First-principles data

rev-vdW-DF2 run on PtNbSe4 [P21/m, monoclinic] finished: formation energy = -0.57 eV per atom
LAK run on HfNiAl [P-62m] finished: formation energy = -0.63 eV per atom
DFT-PBE run on Fe19Lu5C6 [P6/mmm, hexagonal] finished: formation energy = -0.15 eV per atom
PET-OMAD-S (machine-learned potential) run on TiCa2GeP4 [I-4, tetragonal] finished: formation energy = -0.64 eV per atom
PET-OMAD-S (machine-learned potential) run on AlIn5P4As2 [Cm, monoclinic] finished: formation energy = -0.25 eV per atom
r2SCAN+rVV10 run on PtSi [P63mc, hexagonal] finished: formation energy = -0.38 eV per atom; vs experiment: PtSi (Pnma): formation enthalpy -120 kJ/mol, or -0.62 eV/atom (298.15 K)
DFT (LDA) run on Hf2LaKO6 [Pmm2, orthorhombic] (remark: doubtful: it includes the strain energy of another functional's geometry) finished: formation energy = -3.60 eV per atom
revPBE run on Mn2Ba3Se8 [R-3m, rhombohedral] (remark: doubtful: it includes the strain energy of another functional's geometry) finished: formation energy = -0.95 eV per atom
DFT (r2SCAN) run on NbMoN [P3m1, trigonal] (remark: doubtful: it includes the strain energy of another functional's geometry) finished: formation energy = -0.53 eV per atom
DFT (LDA) run on VNbTaN3 [P-6m2, hexagonal], P-6m2-ordered, unlike-pair fraction 14% finished: formation energy = -1.54 eV per atom
SevenNet-l3i5 (machine-learned potential) run on Ta2Nb3N5 [C2/m] finished: formation energy = -0.93 eV per atom
LAK run on GeSiO4 [F-43m] (remark: doubtful: it includes the strain energy of another functional's geometry) finished: formation energy = -2.38 eV per atom
DFT-PBE run on MoLaCaTlO6 [F-43m, cubic] finished: formation energy = -2.24 eV per atom
DFT-PBE run on A15 Ta3Si finished: formation energy = -0.25 eV per atom; vs experiment: Ta3Si (P42/n): formation enthalpy -154 kJ/mol (298 K)
optB88-vdW run on GeBiSbSe4 [I-4m2, tetragonal] finished: formation energy = -0.22 eV per atom
optB86b-vdW run on AlGaO3 [R-3, rhombohedral] (remark: doubtful: it includes the strain energy of another functional's geometry) finished: formation energy = -2.67 eV per atom
PET-OMat-S (machine-learned potential) run on V2STe2 [P-6m2, hexagonal] finished: formation energy = -0.41 eV per atom
DFT-PBEsol run on NbTa3N4 [C2/c, monoclinic] finished: formation energy = -1.30 eV per atom
PET-OMAD-S (machine-learned potential) run on AlScN2 [P-3m1, trigonal] finished: formation energy = -1.67 eV per atom
DFT-PBE run on NaRbAu2 [Fm-3m] finished: formation energy = -0.17 eV per atom
DFT-PBEsol run on ZrCuO3 [R3, rhombohedral] (remark: not the ground state) finished: formation energy = -2.14 eV per atom
DFT-PBEsol run on NiCoGeSi [Pm, monoclinic] finished: formation energy = -0.46 eV per atom
DFT (LDA) run on CuVP2S6 [C2] finished: formation energy = -0.52 eV per atom
PET-OMat-S (machine-learned potential) run on Nb3AlC2 [P63/mmc] finished: formation energy = -0.55 eV per atom
MS2 run on ZrHfSe3Te [P21/m, monoclinic] (remark: doubtful: it includes the strain energy of another functional's geometry) finished: formation energy = -1.26 eV per atom
PET-MAD-S 1.6 (machine-learned potential) run on V2TiHfSi4 [Pmmm, orthorhombic] finished: formation energy = -0.33 eV per atom
PW91 run on Sc2Ge2Te5 [P-3m1, trigonal] (remark: doubtful: it includes the strain energy of another functional's geometry) finished: formation energy = -0.70 eV per atom
MACE-MPA-0 (machine-learned potential) run on Au3Ni3Mn2 [P-4m2, tetragonal] finished: formation energy = -0.03 eV per atom
DFT (r2SCAN) run on VMoS4 [P-6m2, hexagonal] (remark: doubtful: it includes the strain energy of another functional's geometry) finished: formation energy = -1.03 eV per atom
DFT-PBEsol run on Pd2ThH2 [P6/mmm, hexagonal] finished: formation energy = -0.57 eV per atom
DFT (r2SCAN) run on Hg4S3Se [Pm] (remark: doubtful) finished: formation energy = -0.20 eV per atom
DFT-PBEsol run on PdNiAuSb [P3m1, trigonal] finished: formation energy = 0.07 eV per atom